compound	symmetry	theory	theoretical energy gap [eV]	experimental value
Se5TeZn6	P3m1	HSE12	1.79	-
CuIrMo6	Pm-3	r2SCAN	0.00	-
LaRbS2	P-3m1	HSE06	3.61	LaRbS2 (R-3m): optical gap 3.84 eV (at room temperature, from photoluminescence excitation spectra, on an Eu-doped single crystal)
BaZrF6	Cmme	DD-r²SCANH	11.95	-